Calculated properties

ZrRuCoAl intermetallic in F-43m; r2SCAN meta-GGA; bulk modulus 193 GPa
HfVF6 (hafnium vanadium fluoride) in Fm-3m; GGA-PBEsol; bulk modulus 88 GPa
TaAl6 intermetallic in C2/m; r2SCAN meta-GGA; bulk modulus 109 GPa
MoP2 in C2/m; SevenNet-l3i5 (machine-learned potential); bulk modulus 171 GPa; vs experiment: MoP2 (Cmc21): bulk modulus = 238 GPa (equation-of-state fit to compression data)
FeRu3 intermetallic in I4/mmm; SevenNet-l3i5 (machine-learned potential) (remark: not the ground state); bulk modulus 274 GPa
V3Ru2 intermetallic in P4/mmm; SevenNet-0 (machine-learned potential); bulk modulus 224 GPa
LaCdGa2Al4 intermetallic in P4/mmm; GGA-PBEsol; bulk modulus 72 GPa
VGaGe (vanadium gallium germanide) in P3_112; PET-OMat-S (machine-learned potential); bulk modulus 126 GPa
Ba3Ga3Si2SbO14 in P321; MACE-MPA-0+D3(BJ) (machine-learned potential); bulk modulus 96 GPa
HfTi2GeO8 in Cmmm; r2SCAN meta-GGA; bulk modulus 235 GPa
Mg4Ta2Ni3Pd3 intermetallic in P4/mmm, in the Mg4Ta2Pd3Pt3 lattice; HSE06 hybrid DFT; bulk modulus 85 GPa
Ca3Al2O6 (tricalcium aluminate) in I4/mmm; MACE-MPA-0+D3(BJ) (machine-learned potential); bulk modulus 146 GPa
ZrCu4Cd intermetallic in F-43m; GGA-PBEsol; bulk modulus 147 GPa
Pb2Cd2S3Se in R3m; MACE-MPA-0+D3(BJ) (machine-learned potential); bulk modulus 65 GPa
MoVS3Se in Pm; r2SCAN+rVV10; bulk modulus 53 GPa
Sn3Bi in I-42d; GGA-PBEsol; bulk modulus 55 GPa
W2RuCu intermetallic in P4/mmm; GGA-PBEsol; bulk modulus 292 GPa
Hf3Te2Se in R32; GGA-PBEsol; bulk modulus 120 GPa
CdHgZn4O6 in P3m1; GGA-PBEsol; bulk modulus 122 GPa
Cu3ZnTe4 (copper zinc telluride) in P-43m; SevenNet-l3i5 (machine-learned potential); bulk modulus 39 GPa
CdZn2O3 (cadmium zinc oxide) in P3m1; MACE-MPA-0 (machine-learned potential); bulk modulus 110 GPa
YPd2Zn3 intermetallic in P6/mmm; GGA-PBEsol; bulk modulus 121 GPa
La4AsTe3 in Cmmm; PET-MAD-S 1.6 (machine-learned potential); bulk modulus 58 GPa
UFe6Ge6 in P6/mmm; GGA-PBEsol; bulk modulus 162 GPa